DFT results

Calculations on wurtzite-stannite Cu2CdSiS4 with HSE06+D3 yield a formation energy of -0.65 eV per atom.

With DFT-HSE06, we obtain for the indium telluride In2Te (P-3m1, #164) a theoretical band gap of 0.00 eV.

Calculations on the calcium scandium sulfide CaSc2S4 (Pnma, #62) with DFT-r2SCAN yield a density of 2.95 g/cm³, an energy above competing phases of -4 meV/atom and a cohesive energy of 5.41 eV/atom.

With PBE0, we obtain for the barium lanthanum palladium fluoride Ba3La8PdF32 (P1, #1) a formation energy of -4.08 eV per atom.

Calculations on kesterite Ag2ZnSnTe4 with G0W0 with spin-orbit coupling yield a theoretical band gap of 0.69 eV.

With r2SCAN+rVV10, we obtain for the (001) surface of PbPo2 (I4/mcm) a work function of 3.77 eV.

Calculations on Sc2Si2O7 (P21/c) with DFT-r2SCAN yield a volume of 11.7 Å³ per atom. Experimentally, Sc2Si2O7 (C2/m) has a volume of 11.47 Å³/atom (diffraction).

With DFT-r2SCAN, we obtain for Ta4AlC3 (P63/mmc) a formation energy of -0.66 eV per atom.

With DFT-r2SCAN, we obtain for Ni3ZnN (Pm-3m) a bulk modulus of 216 GPa.

With r2SCAN+rVV10, we obtain for Cd1 Rb2 Se4 Si1 (I-42m, #121) a magnetic moment of 0.00 μB per atom.

With DFT-r2SCAN, we obtain for MgSnP2 (I-42d) an energy of the cheapest swap of two unlike atoms of 0.94 eV.

With DFT-r2SCAN, we obtain for the calcium rhodium hydride CaRhH2 (P4/mmm, #123) a shear modulus of 43 GPa and a Young's modulus of 112 GPa.

Calculations on a FeB-type LaCu(101) slab with DFT-r2SCAN yield a surface energy of 0.91 J/m².

With r2SCAN+rVV10, we obtain for tin sesquiselenide (P-3m1, #164) a bulk modulus of 38 GPa.

With DFT-r2SCAN, we obtain for the Mg-Au-Sn compound Mg3Au2Sn (P-3m1, #164) a volume of 19.2 Å³ per atom.

Calculations on a (001) slab of Mn-Sn compound Mn11Sn8 (Pnma, #62) with DFT-r2SCAN yield a work function of 4.28 eV.

With r2SCAN+U, we obtain for the bismuth iron gallium oxide Bi2FeGaO6 (R3, #146) a density of 8.58 g/cm³.

With DFT-r2SCAN, we obtain for the (0001) surface of B82-Zr2Al (P63/mmc) a surface energy of 1.94 J/m².

Calculations on the Cl interstitial in C4 O1 Zr8 (P-4m2, #115) with DFT-r2SCAN yield a binding energy of one added Cl atom of 1.57 eV, a volume that one added Cl atom takes up of 9.8 Å³ and a change of the cell's net moment with one Cl atom added of 0.00 μB.

With HSE06 with spin-orbit coupling where it matters, over all directions, we obtain for BaSrZr2O6 (P4/mmm) an electron effective mass of 0.58 electron masses.

With DFT-r2SCAN, we obtain for a (100) slab of manganese palladium germanide MnPd7Ge2 (I4/mmm, #139) a surface energy of 1.42 J/m².

Calculations on a (100) slab of barium indium oxide Ba4In6O13 (Iba2, #45) with DD-RSH-CAM, as a correction to r2SCAN+rVV10 yield an ionisation energy by DD-RSH-CAM of 6.61 eV and an electron affinity by DD-RSH-CAM of 3.99 eV.

With DFT-r2SCAN, we obtain for the La-Pt-Al compound LaPt2Al2 (I4/mmm, #139) a shear modulus of 23 GPa and a Young's modulus of 64 GPa.

With DFT-PBEsol, we obtain for Sb3 Se1 Zr5 (P63/mcm, #193) a volume of 20.9 Å³ per atom.

Calculations on the cesium lead telluride Cs2PbTe2 (Ibam, #72) with DFT-r2SCAN yield a formation energy of -0.98 eV per atom.

Calculations on Zr3N2 (R-3c) with RPBE (remark: −2.22 eV on another face) yield an adsorption energy of CO by RPBE of -1.796 eV.

With DFT-r2SCAN, we obtain for the La-Cu-Ga compound La2Cu5Ga3 (Pm, #6) a volume of 18.0 Å³ per atom.

With DFT-r2SCAN, we obtain for a dititanium nitride(001) slab (Cmcm, #63) a work function of 3.66 eV.

Calculations on Pb substituting for Bi in barium magnesium bismuth fluoride BaMgBiF (P4/nmm, #129) with r2SCAN+rVV10, against HSE06's band edges yield a defect's donor level, below the conduction-band bottom of 1.34 eV, a defect's acceptor level, above the valence-band top of 0.35 eV and a defect's deepest level, from the nearer band edge of 0.35 eV.

With DFT-r2SCAN, we obtain for a (100) slab of Ca-La-Ir compound CaLa8Ir4 (C2/m, #12) a work function of 2.63 eV.

With DFT-r2SCAN, we obtain for a (201) slab of technetium silicide TcSi (P213, #198) a surface energy of 2.53 J/m².

Calculations on the lanthanum platinum germanide LaPt5Ge3 (Cmcm, #63) with DFT-r2SCAN yield a volume of 18.4 Å³ per atom.